We ran hybrid DFT (HSE06) on Sn5Sb2Te8 in R-3m and found that its theoretical energy band gap is 0.3 eV.

We ran hybrid DFT (HSE06) on La4Fe3O12 (lanthanum iron oxide) in R-3 and found that its bandgap calculated with the HSE06 hybrid functional is 0.00 eV.

When CuBiOTe in P4/nmm is calculated with hybrid DFT (HSE06), the theoretical energy band gap is 0.5 eV. In the lab, it shows a band gap of 0.4 eV (optical measurement).

We ran r2SCAN+rVV10 on Cs2Re2Se5 in R-3c and found that its V/N is 32 Å³ per atom.